{"compound": "Ti4Nb2CdB10S2", "space_group": "P-6m2", "method": "r²SCAN", "V/N [A^3/atom]": 11}
{"compound": "Y8Bi7Te9", "space_group": "Cmm2", "method": "r2SCAN+rVV10", "V/N [A^3/atom]": 29}
{"compound": "Ni3Ge2Sb", "space_group": "P6/mmm", "method": "LDA", "V/N [A^3/atom]": 14}
{"compound": "GeSi3H2Cl2", "space_group": "Pm", "method": "r²SCAN", "V/N [A^3/atom]": 22}
{"compound": "ScAlN2", "space_group": "P63mc", "method": "r²SCAN", "V/N [A^3/atom]": 11}
{"compound": "BaHfTe2", "space_group": "P63/mmc", "method": "r2SCAN+rVV10", "V/N [A^3/atom]": 31}
{"compound": "NaY3Sc4Si3Te", "space_group": "P4/nmm", "method": "r²SCAN", "V/N [A^3/atom]": 24}
{"compound": "MnVW4Se12", "space_group": "P-6", "method": "r2SCAN+rVV10", "V/N [A^3/atom]": 21}
{"compound": "YCdPSe", "space_group": "P3m1", "method": "r2SCAN+rVV10", "V/N [A^3/atom]": 25}
{"compound": "Sr16AlHf7O32", "space_group": "Pm", "method": "PBE0", "V/N [A^3/atom]": 15}
{"compound": "Sr4Ga2O6Te", "space_group": "I4/mmm", "method": "r2SCAN+rVV10", "V/N [A^3/atom]": 16}
{"compound": "Ti2V2Au6N3", "space_group": "R-3m", "method": "r²SCAN", "V/N [A^3/atom]": 14}
{"compound": "Ag2Pt3HfSe6", "space_group": "P-3m1", "method": "r2SCAN+rVV10", "V/N [A^3/atom]": 21}
{"compound": "Fe7CrMo12O48", "space_group": "P1", "method": "r2SCAN+U", "V/N [A^3/atom]": 16}
{"compound": "KAg2SbS4", "space_group": "I222", "method": "r2SCAN+rVV10", "V/N [A^3/atom]": 25, "experiment": "KAg2SbS4 (I-42m): volume = 25.01 Å³/atom (diffraction)"}
{"compound": "GaPO4", "space_group": "Pbca", "method": "HSE", "V/N [A^3/atom]": 16, "experiment": "GaPO4 (P3121): volume = 12.60 Å³/atom (173 K, diffraction)"}
{"compound": "Tl2Ti5O11", "space_group": "C2/m", "method": "r2SCAN+U+rVV10", "V/N [A^3/atom]": 14}
{"compound": "AgCd2AlS4", "space_group": "P-6m2", "method": "r²SCAN", "V/N [A^3/atom]": 22}
{"compound": "Mg12Zn7Al2", "space_group": "P-3", "method": "r²SCAN", "V/N [A^3/atom]": 19}
{"compound": "Ag16Cd7PdGe8S32", "space_group": "P1", "system": "NM calculation", "method": "r2SCANh", "V/N [A^3/atom]": 23}
{"compound": "KBaHgS2F", "space_group": "Pmmn", "method": "r2SCAN+rVV10", "V/N [A^3/atom]": 24}
{"compound": "Cd4PoSe3", "space_group": "I-42m", "method": "r²SCAN", "V/N [A^3/atom]": 31}
{"compound": "Pd4In3GaSb4", "space_group": "P-43m", "method": "r²SCAN", "V/N [A^3/atom]": 22}
{"compound": "BiRhO3", "space_group": "I4/m", "method": "r²SCAN", "V/N [A^3/atom]": 14}
{"compound": "K24Bi7AuCl48", "space_group": "P-1", "method": "HSEsol", "V/N [A^3/atom]": 30}
{"compound": "Nd6Dy9H4O15F11", "space_group": "Cm", "method": "r²SCAN", "V/N [A^3/atom]": 14}
{"compound": "NaPd2Pt6Si6", "space_group": "Cmm2", "method": "r²SCAN", "V/N [A^3/atom]": 17}
{"compound": "CsBaNb22Bi4", "space_group": "P4mm", "method": "r2SCAN+rVV10", "V/N [A^3/atom]": 24}
{"compound": "Ta28AgTe4Se4", "space_group": "Cmmm", "method": "r2SCAN+rVV10", "V/N [A^3/atom]": 20}
{"compound": "BaCN2", "space_group": "R-3m", "method": "r²SCAN", "V/N [A^3/atom]": 20}
{"compound": "LaNiC2", "space_group": "Amm2", "method": "optB86b-vdW", "V/N [A^3/atom]": 14}
{"compound": "Ta7S", "space_group": "P4/nmm", "method": "r2SCAN+D4", "V/N [A^3/atom]": 18}